{"formula": "PbZnF4", "sg": "Cmmm", "xc": "SevenNet-0 (machine-learned potential)", "atomic volume [Å³ per atom]": 16.3}
{"formula": "Pb2YPS6", "sg": "#225", "xc": "PBE", "calculated bandgap energy [eV]": 0.00}
{"formula": "TaVMo", "sg": "P3m1", "xc": "PBE", "ΔH_f [eV atom⁻¹]": -0.06}
{"formula": "TiNbSe2Te2", "sg": "Pm", "xc": "MACE-MPA-0 (machine-learned potential)", "atomic volume [Å³ per atom]": 27.2}
{"formula": "GeSe", "case": "two-dimensional (2D) nanosheet, biaxially strained in plane by -1%", "xc": "PBEsol", "EA [eV]": 3.39}
{"formula": "VSn2S4Se2", "case": "two-dimensional (2D) nanosheet", "xc": "HSE06", "largest atomic spin magnetic moment [μB]": 1.361}
{"formula": "La2Co2O3Se2", "sg": "I4/mmm", "case": "spins alternating (101) planes", "xc": "PBEsol", "atomic volume [Å³ per atom]": 15.5, "experiment": "La2Co2O3Se2 (I4/mmm): volume = 16.95 Å³/atom (diffraction)"}
{"formula": "AlScO3", "sg": "#161", "case": "+3% equibiaxial strain in (0001)", "xc": "LDA", "mean electronic dielectric constant ε_∞": 4.344, "zero-frequency electronic refractive index (directional average)": 2.084, "optical birefringence (extraordinary minus ordinary)": -0.086}
{"formula": "Zn2HgCdS4", "sg": "#8", "case": "-1% equibiaxial strain in (100)", "xc": "PBEsol", "atomic volume [Å³ per atom]": 21.8}
{"formula": "Sn2Si3CGe4", "sg": "R3m", "xc": "PET-OMAD-S (machine-learned potential)", "elastic tensor component C44 [GPa]": 10.97, "ν (Hill average)": 0.377, "Vickers hardness H_V from an empirical formula [GPa]": 2.843, "speed of sound (longitudinal, polycrystalline) [km/s]": 4.452, "shear sound speed (polycrystalline) [km/s]": 1.977, "Debye temperature (elastic) [K]": 238.8}
{"formula": "NaCl-type ScAs", "xc": "PBEsol", "D(E) averaged from about 0.2 eV below to about 0.2 eV above E_F [states/eV per atom]": 0.138, "polycrystalline shear modulus in the Voigt-Reuss-Hill approximation [GPa]": 57.74, "E_Hill [GPa]": 143.5, "elastic tensor component C11 [GPa]": 214.8, "elastic tensor component C12 [GPa]": 32.22, "elastic tensor component C44 [GPa]": 42.13}
{"formula": "CsH2PO3Te", "sg": "#8", "xc": "PBEsol", "remark": "without LO-TO splitting", "highest phonon wavenumber at q = 0 (without LO–TO splitting) [cm⁻¹]": 2422}
{"formula": "WAlN2", "sg": "P3m1", "case": "+1.5% biaxial strain in the (0001) plane", "xc": "PW91", "D(E) averaged from about 0.2 eV below to about 0.2 eV above E_F [states/eV per atom]": 0.711, "avg. Fermi velocity v_F [10⁵ m/s]": 2.314}
{"formula": "MgAl2SnO6", "sg": "P-3m1", "case": "-2% biaxial strain in the (0001) plane", "xc": "HSE06", "calculated bandgap energy [eV]": 1.49}
{"formula": "InP", "xc": "PBE", "calculated bandgap energy [eV]": 0.79, "experiment": "band gap = 1.34 eV (298 K)"}
{"formula": "CoLi6Cl8", "sg": "#225", "xc": "HSEsol", "magnetic moment per atom [μ_B/atom]": 0.20}
{"formula": "RuNi3Ge2Si2", "sg": "Pm", "xc": "PBE", "D(E) averaged from about 0.2 eV below to about 0.2 eV above E_F [states/eV per atom]": 0.290}
{"formula": "In3P2As", "sg": "Imm2", "xc": "PET-OMat-S+D3(BJ) (machine-learned potential)", "ΔH_f [eV atom⁻¹]": -0.18}
{"formula": "Pt3Pd3CoMn", "sg": "#25", "case": "+6.75% shear, axes [010] and [100]", "xc": "LDA", "calculated bandgap energy [eV]": 0.00}
{"formula": "Sc2CoSiP4", "sg": "P-6m2", "xc": "PET-OMat-S (machine-learned potential)", "remark": "without LO-TO splitting", "highest phonon wavenumber at q = 0 (without LO–TO splitting) [cm⁻¹]": 504}
{"formula": "CoMn3La4Si4", "sg": "#25", "xc": "PW91", "D(E) averaged from about 0.4 eV below to about 0.4 eV above E_F [states/eV per atom]": 0.867, "spin polarisation near the Fermi level [%]": -41.66, "largest atomic spin magnetic moment [μB]": 1.792}
{"formula": "Sc2O3", "sg": "C2/m", "case": "-2.4% uniaxial strain along [001]", "xc": "PET-OMat-S (machine-learned potential)", "energy difference ΔE with respect to the unstrained lattice [meV per atom]": 4.437, "uniaxial stress (+ tensile, − compressive) [GPa]": -4.798}
{"formula": "SnNbCaPbO6", "sg": "#216", "xc": "SevenNet-0 (machine-learned potential)", "wavenumber of the lowest-lying optical phonon at the Brillouin zone centre (negative if imaginary) [cm⁻¹]": -174.3}
{"formula": "Cd4SeTe3", "sg": "Pmm2", "case": "-4.5% biaxial strain in the (100) plane", "xc": "r2SCAN", "atomic volume [Å³ per atom]": 32.0}